Simulation summary

Task: estimate the DFT-PBE result for Zr3Al (Pm-3m).
Answer: volume 21.0 Å³ per atom
In the lab, Zr3Al (Pm-3m) shows a volume of 21.18 Å³/atom (diffraction).

Q: What does GFN1-xTB (tight binding) give for LiPt7 (Fm-3m)?
A: The volume is 15.6 Å³ per atom.
Experimentally, it has a volume of 14.41 Å³/atom (diffraction).